First-principles data

formula & space group & case & method & remark & result & experiment \\
\hline
YFe$_{5}$ & P6/mmm, No. 191 & - & rev-vdW-DF2 & - & density of states within about 0.2 eV of the Fermi energy 0.919 states/eV per atom; spin polarization around the Fermi energy 1.70 %; highest spin moment of any atom 1.928 Bohr magnetons & - \\
WMoN$_{2}$ & P3m1, No. 156 & -0.75% biaxial strain parallel to (11$\bar{2}$0) & PBEsol & - & density of states within about 0.2 eV of the Fermi energy 0.672 states/eV per atom & - \\
zirconium nitride fluoride & P$\bar{4}$3m, No. 215 & - & HSE06 & - & calculated energy band gap 3.8 eV & - \\
TaSnS$_{4}$ & Cmmm, No. 65 & 3 GPa & PBEsol & - & calculated energy band gap 0.0 eV & - \\
TaNbO5 & P2/m & +1.5% shear strain between [001] and [010] & r2SCAN & doubtful & CBM effective mass 0.72 m₀ & - \\
Ag$_{3}$In$_{2}$CoO$_{6}$ & C2/m, No. 12 & - & PET-OMAD-S (machine-learned potential) & - & V/N 13 Å3/atom & - \\
Pb$_{3}$ZrTi$_{2}$O$_{9}$ & P4mm, No. 99 & - & PBE+U & - & CBM effective mass 1.09 m₀ & - \\
Pb2HfTiO6 & P4mm & - & MACE-MPA-0 (machine-learned potential) & - & V/N 14 Å3/atom & - \\
cesium monoantimonide & F$\bar{4}$3m, No. 216 & - & PBEsol & - & formation energy per atom 0.8 eV atom⁻¹ & - \\
PbSiP$_{2}$ & P3m1, No. 156 & -1.6% biaxial strain parallel to (0001) & PBE+D3(BJ) & - & V/N 25 Å3/atom & - \\
Si$_{2}$CN$_{4}$ & Aea2, No. 41 & -1.2% biaxial strain parallel to (001) & PET-MAD-S 1.6 (machine-learned potential) & - & V/N 13 Å3/atom & - \\
SiGe$_{3}$C$_{4}$ & P$\bar{4}$3m, No. 215 & - & PBEsol & - & CBM effective mass 0.38 m₀ & - \\
Sr$_{2}$HfTiO$_{6}$ & P4/mmm, No. 123 & - & PBEsol & - & formation energy per atom -3.3 eV atom⁻¹ & - \\
Ba2SrWO6 & R-3 & - & r2SCAN & - & lattice parameter a 6.137 Å; cell parameter along the c axis 14.64 Å; density ρ 6.697 g/cm³; average nearest-neighbour interatomic distance 2.139 Å; shortest Ba nearest-neighbour distance 2.699 Å; maximum first-shell bond length around barium 3.133 Å & - \\
CaIn$_{2}$ & P6$_{3}$/mmc, No. 194 & - & PBE+D3(BJ) & - & calculated energy band gap 0.0 eV & - \\
CdZnSn2O6 & R3 & - & PBEsol & - & hole effective mass (harmonic mean over directions) 2.428 m₀; arithmetic mean of the Voigt and Reuss shear moduli 44.93 GPa; Hill-averaged Young's modulus 122.4 GPa; C11 276.1 GPa; C12 143.7 GPa & - \\
HfZr$_{2}$TiO$_{8}$ & Amm2, No. 38 & - & MACE-MPA-0 (machine-learned potential) & - & formation energy per atom -3.4 eV atom⁻¹ & - \\
Sn$_{6}$S$_{5}$Se & Amm2, No. 38 & -3% (001) biaxial strain, out-of-plane dimension fixed & rev-vdW-DF2 & - & direction-averaged in-plane stress σ$_{ip}$ (positive for tension) -4.382 GPa & - \\
GeSiO$_{4}$ & Cmmm, No. 65 & +2.4% biaxial strain parallel to (001) & PBEsol & - & strain energy 11.96 meV/atom; direction-averaged in-plane stress σ$_{ip}$ (positive for tension) 9.106 GPa & - \\
WZ indium phosphide & - & - & PBEsol & - & wavenumber of the lowest-lying optical phonon at the Brillouin zone centre (negative if imaginary) 51.42 1/cm & - \\
spinel zinc manganite & - & +1.2% axial strain in the [001] direction & PBEsol & not the ground state & V/N 11 Å3/atom & unstrained ZnMn2O4 (I41/amd): volume 10.80 Å³/atom (diffraction) \\
Sn$_{3}$S$_{2}$Se & Immm, No. 71 & -3% biaxial strain parallel to (100) & PBEsol & - & lattice parameter a 4.207 Å; cell length b 5.640 Å; cell parameter along the c axis 11.93 Å; density ρ 5.855 g/cm³; average nearest-neighbour interatomic distance 2.821 Å; shortest S nearest-neighbour distance 2.822 Å & - \\
titanium monosulfide & P4/nmm, No. 129 & - & r2SCAN & - & calculated energy band gap 0.0 eV & - \\
Mn2SSe & P4mm & +1.5% biaxial strain in the (001) plane & LDA & - & highest spin moment of any atom 3.729 Bohr magnetons & - \\
Y$_{2}$InGaO$_{6}$ & R3, No. 146 & - & PBEsol & without LO-TO splitting & maximum zone-center phonon frequency (no LO-TO splitting) 605 1/cm & - \\
NaInH$_{4}$ & R$\bar{3}$m, No. 166 & - & PET-MAD-S 1.6 (machine-learned potential) & - & C11 46.47 GPa; C12 40.12 GPa; C13 23.90 GPa; C33 57.61 GPa; C44 28.56 GPa & - \\
In$_{2}$ScAlN$_{4}$ & P3m1, No. 156 & at the lattice parameters of In$_{2}$GaAlN$_{4}$ & HSEsol & - & calculated minimum vertical band gap 1.911 eV & - \\
bismuth oxyselenide & I4/mmm, No. 139 & +1.6% (001) biaxial strain, out-of-plane dimension fixed & HSE06@PBE & - & calculated minimum vertical band gap 2.010 eV & - \\
LiPdAl2 & Fm-3m & at 5 GPa & PET-MAD-S 1.6 (machine-learned potential) & - & V/N 13 Å3/atom & LiPdAl2 (Fm-3m) at ambient pressure: volume 13.81 Å³/atom (diffraction) \\
Pb2SnTiO6 & P4/mmm & - & PBEsol & - & calculated energy band gap 1.8 eV & - \\
Fe$_{20}$Zn$_{2}$AlC$_{6}$ & Fm$\bar{3}$m, No. 225 & - & PBE & - & formation energy per atom 0.0 eV atom⁻¹ & - \\
Sb & P63/mmc & - & PBEsol & doubtful & density of states within about 0.2 eV of the Fermi energy 0.447 states/eV per atom; relative energy E$_{rel}$ (reference: Pm$\bar{3}$m structure) 84.01 meV/atom & - \\